Simulation summary

DFT-PBEsol predicts that hexagonal close-packed Ru (at p = 12 GPa) has a cell volume per atom of 12.9 A^3/atom. When Ru (P63/mmc) at ambient pressure is measured, the volume is 13.57 Å³/atom (diffraction). revPBE gives Y2ZnO4 [R3m, #160] (under biaxial strain of -1.5% in the (11-20) plane) an electron band mass of 0.41 m_e. PET-MAD-S 1.6+D3(BJ) (machine-learned potential) predicts that HfSn3S7Se [P3m1] has a cell volume per atom of 23.3 A^3/atom. PET-OMat-S (machine-learned potential) predicts that GaAlN2 [P3m1, #156] (+1.5% strain along [0001], no Poisson relaxation) has an elastic strain energy of 2.789 meV atom⁻¹ and a uniaxial stress σ (positive in tension) of 5.343 GPa. DFT-PBE predicts that WRe [Cmmm, #65] has a lowest Γ-point phonon frequency excluding acoustic modes (imaginary reported as negative) of 99.63 1/cm. DFT-PBE predicts that MAX-phase V2GaN ([0001] axis strained uniaxially by +2%) has a density of states within about 0.2 eV of the Fermi energy of 0.803 states/eV per atom, an elastic strain energy of 2.923 meV atom⁻¹ and a uniaxial stress σ (positive in tension) of 3.722 GPa. PET-OMat-S (machine-learned potential) predicts that ScAl3N4 [Cm] has a cell volume per atom of 11.6 A^3/atom. mBJ predicts that rhombohedral RbGeI3 [R3m, #160] has a hole conductivity effective mass (directional harmonic mean) of 0.164 m_e. DFT-PBE gives bcc Fe [Im-3m] a cell volume per atom of 11.3 A^3/atom. Measurements on it find a volume of 11.70 Å³/atom (8 K, diffraction). DFT-PBEsol gives CoHf2 [Fm-3m, #225] (remark: without LO-TO splitting) a highest Γ-point phonon frequency of 211 1/cm. HSE06@PBE predicts that Mg3PAs [Pmm2, #25] (under biaxial strain of +3% in the (001) plane) has a computed Eg (direct) of 1.744 eV. DFT (LDA) gives NiCu3 [R-3m] (-1% biaxial strain in the (0001) plane) a cell volume per atom of 10.4 A^3/atom. DFT-PBEsol predicts that Mn2PtNi5 [Cmmm, #65] (+2% strain along [100], no Poisson relaxation) has a density of states within about 0.2 eV of the Fermi energy of 1.045 states/eV per atom, a near-EF spin polarization of 8.17 %, a largest local magnetic moment (spin contribution) of 3.220 μ_B, an elastic strain energy of 3.830 meV atom⁻¹ and a uniaxial stress σ (positive in tension) of 5.580 GPa. DFT-PBEsol gives RuAsN [Pmn21] a mass per unit volume of 8.547 g cm⁻³, a nearest-neighbor distance averaged over all atoms of 1.968 angstrom, an a-axis length of 2.825 angstrom, a b lattice parameter of 5.573 angstrom, a c-axis lattice parameter of 4.689 angstrom and a mean N-site bond distance (CN = 4) of 2.042 angstrom. DFT-PBE predicts that a two-dimensional structure of BiSbSeTe2 (in-plane uniaxial ε = +3.2%, ⊥ shortest lattice translation) (remark: doubtful) has a VBM depth below vacuum of 5.30 eV. DFT-PBEsol gives SrTaP2I [Ima2, #46] a density of states within about 0.2 eV of the Fermi energy of 0.277 states/eV per atom. r2SCAN+rVV10 gives Ta2VN3 [P-6, #174] a ΔHf of -1.34 eV atom⁻¹. HSE03 predicts that CO2 [P42/mnm, #136] has a computed Eg (direct) of 2.165 eV. PBE+U gives Cs4EuMg3F12 [R-3m, #166] a largest local magnetic moment (spin contribution) of 6.740 μ_B. DFT-PBEsol gives CdPbSe2 [R-3m] (remark: without LO-TO splitting) a highest Γ-point phonon frequency of 152 1/cm. hybrid DFT (HSE06) predicts that beta-MoSi2 [P6222, #180] has a computed Eg (direct) of 1.156 eV. GW (G0W0 from PBEsol) gives rock salt GeS (remark: doubtful: the gap is so narrow that the bands may be crossed or inverted) a computed band-gap energy of 0.11 eV. When GeS (Pnma) is measured, the band gap is 1.6 eV. HSE03 gives InAl3As4 [Amm2] (on the lattice of GaAl3As4) a computed Eg (direct) of 1.748 eV. PET-OMat-S (machine-learned potential) gives MgCdSe2 [P3m1, #156] (under biaxial strain of +1.5% in the (11-20) plane) an elastic strain energy of 2.691 meV atom⁻¹ and a half-trace of the in-plane stress tensor (compression negative) of 1.026 GPa. DFT-PBEsol gives SmMn2Si2 [I4/mmm, #139] (under biaxial strain of -3% in the (001) plane, other dimensions fixed) a density of states within about 0.2 eV of the Fermi energy of 1.926 states/eV per atom, a near-EF spin polarization of 75.14 %, a largest local magnetic moment (spin contribution) of 5.316 μ_B, an elastic strain energy of 22.91 meV atom⁻¹ and a half-trace of the in-plane stress tensor (compression negative) of -8.814 GPa. DFT-PBEsol predicts that AlFe3O6 [R3] has a ΔHf of -1.74 eV atom⁻¹. MACE-MPA-0 (machine-learned potential) gives Zn2Sn2GeO8 [C2/m] a lowest Γ-point phonon frequency excluding acoustic modes (imaginary reported as negative) of 84.43 1/cm. DFT-PBE predicts that Pb2InVO6 [P4/mmm, #123] (at p = 4 GPa) has a cell volume per atom of 13.1 A^3/atom. rVV10 gives WTi3Se4Te4 [P3m1, #156] (at the lattice parameters of WMo3Se4Te4) a computed band-gap energy of 0.00 eV. SevenNet-0 (machine-learned potential) predicts that Ru2CoAgAl4 [R-3m, #166] (remark: without LO-TO splitting) has a highest Γ-point phonon frequency of 312 1/cm. hybrid DFT (HSE06) gives a two-dimensional structure of AuGaSeTe a computed band-gap energy of 0.00 eV. DFT-PBE gives FeZnO2 [C2/m, #12] (remark: not the ground state; doubtful) a density of states within about 0.4 eV of the Fermi energy of 0.539 states/eV per atom.